Calculated properties

[HSE06+D3] monoclinic ordered WS₁.₅Se₀.₅ (Pm, no. 6): calculated band-gap energy = 1.63 eV
[r2SCAN+SOC] tetragonal YTiO (P4/nmm, no. 129): density of states within about 0.2 eV of the Fermi energy = 0.875 states/eV per atom
[SevenNet-l3i5 (machine-learned potential)] orthorhombic Ba₂SnO₄ (Fddd, no. 70): lowest Γ-point phonon frequency excluding acoustic modes (imaginary reported as negative) = 48.44 cm-1
[DFT (PBEsol)] BaSiClF5 (I4mm): mean electronic dielectric constant ε_∞ = 2.029, static refractive index n(0) averaged over directions = 1.425, extraordinary minus ordinary refractive index = 0.076
[DFT (PBEsol)] CsRbAuF6 (Cm): bulk modulus B = 19 GPa
[DFT (PBEsol)] Mo4SnPN2 (P-6m2): bulk modulus B = 203 GPa
[DFT (PBEsol)] Sr2AlBiO6 (I4/m) (remark: doubtful): m_h* (harmonic average over directions) = 1.652 mₑ
[DFT (r2SCAN)] epsilon-FeSi, +3% (001) biaxial strain, out-of-plane dimension fixed (remark: without LO-TO splitting): maximum zone-center phonon frequency (no LO-TO splitting) = 452 cm-1 [observed: unstrained FeSi (cubic, P213): highest zone-centre phonon 466 cm⁻¹ (single crystal, 20 K, infrared reflectivity with Kramers-Kronig analysis)]